[r2SCAN] manganese phosphide (Mn7P4) [P-6m2]: E_form = -0.5 eV per atom
[r2SCAN] Ta2CoRhSn2 [Pm]: occupation n_5s per Sn atom = 1.3, Sn 5s-band center vs. VBM (occupied states) = -7.84 eV, occupation n_5p per Sn atom = 3.0, Sn 5p-band center vs. VBM (occupied states) = -2.84 eV
[r2SCAN] lanthanum copper aluminum germanide (La3CuAl3Ge2) [P-62m] (remark: metallic, and in good metals electrons carry most of the heat): electronic contribution to the thermal conductivity at 300 K (Wiedemann–Franz law) = 6.2 W/mK, Pugh's ratio B/G = 2.61, longitudinal elastic wave velocity (vl) = 4.33 km s⁻¹, transverse sound velocity = 2.18 km s⁻¹, average sound velocity = 2.45 km s⁻¹, Debye temperature θD = 258 K, minimum phonon thermal conductivity = 0.60 W/mK
[r2SCAN+rVV10] InTe [C2/m]: effective mass of electrons in the layer plane = 0.17 m₀, m*_DOS (electrons) = 0.17 m₀, Nc at 300 K = 1.8e+18 cm^-3, energy of the next conduction band above the lowest one = 0.17 eV, effective mass (holes) = 0.51 m₀, effective hole mass in the layer plane = 0.77 m₀; vs experimental value: InTe (tetragonal, I4/mcm): hole mass 0.26 m_e
[r2SCAN] AsLaS [I4/mmm]: real part of the relative permittivity at 633 nm = -0.23, dielectric loss factor ε″ at 633 nm wavelength = 2.7
[r2SCAN] ordered Ba1.5Ca1.5MoN4 [P212121]: m*_DOS (electrons) = 2.6 m₀, Nc at 300 K = 1.1e+20 cm^-3, energy of the next conduction band above the lowest one = 0.00 eV, effective mass (holes) = 7.4 m₀, effective hole mass for density of states calculations = 8.8 m₀, effective DOS Nv (T = 300 K) = 6.6e+20 cm^-3
[r2SCAN] Nb2Ru3Sn2 intermetallic [R3m]: rigidity modulus = 91.3 GPa, Young's modulus of elasticity = 238 GPa, Poisson's ratio ν = 0.31, density ρ = 9.84 g/cm³, bulk modulus of elasticity = 204 GPa, universal elastic anisotropy (AU) = 0.02
[HSE06] thallium copper scandium sulfide (TlCuSc2S4) [Cmcm]: computed smallest valence-to-conduction band separation at the same k-point = 1.53 eV, computed band gap including spin-orbit coupling = 1.26 eV, computed direct band gap with SOC = 1.52 eV
[r2SCAN] Ti2CrRh9 intermetallic [P4/mmm]: bulk modulus = 246 GPa
[r2SCAN] MgIn2Sn2 intermetallic [P4/mbm]: interband ε2 at 0.5 eV = 146, interband ε2 at 0.75 eV = 90, interband ε2 at 1 eV = 65, interband ε2 at 1.25 eV = 48, interband ε2 at 1.5 eV = 47, interband ε2 at 2 eV = 27
[r2SCAN+rVV10] sodium silver actinium chloride (Na2AgAcCl6) [R3]: conduction-band effective mass = 0.46 m₀
[r2SCAN+rVV10] Cu2Mo(NH3)4(CN)8 [Fdd2]: average Cu Bader charge = 1.20 e, average Mo Bader charge = 1.87 e, average C Bader charge = 0.83 e, average N Bader charge = -1.34 e, average H Bader charge = 0.43 e
[HSE06] Pb2Cd(BO3)2 [C2/m]: computed smallest valence-to-conduction band separation at the same k-point = 4.01 eV, computed band gap including spin-orbit coupling = 3.29 eV, computed direct band gap with SOC = 3.70 eV
[r2SCAN+rVV10 shifted to the HSE06 gap] BiClTe [P3m1]: RI (long-wavelength limit) = 3.00, optical dielectric constant = 9.02, refractive index at 589 nm = 3.54, long-wavelength Δn = 0.337, Δn at 589 nm = 0.580, direct optical absorption onset E_onset at 1 μm⁻¹ = 2.16 eV
[r2SCAN] ThGa2 intermetallic [I41/amd]: V/N = 22 A^3/atom; vs experimental value: volume 22.10 Å³/atom (diffraction)
[r2SCAN+rVV10] C4H12Cl4FeN [Pma2]: m*_DOS (electrons) = 10 m₀, Nc at 300 K = 8.2e+20 cm^-3, gap to the next-higher conduction band in the same spin channel = 0.00 eV, effective mass (holes) = 4.8 m₀, effective hole mass for density of states calculations = 6.5 m₀, effective DOS Nv (T = 300 K) = 4.1e+20 cm^-3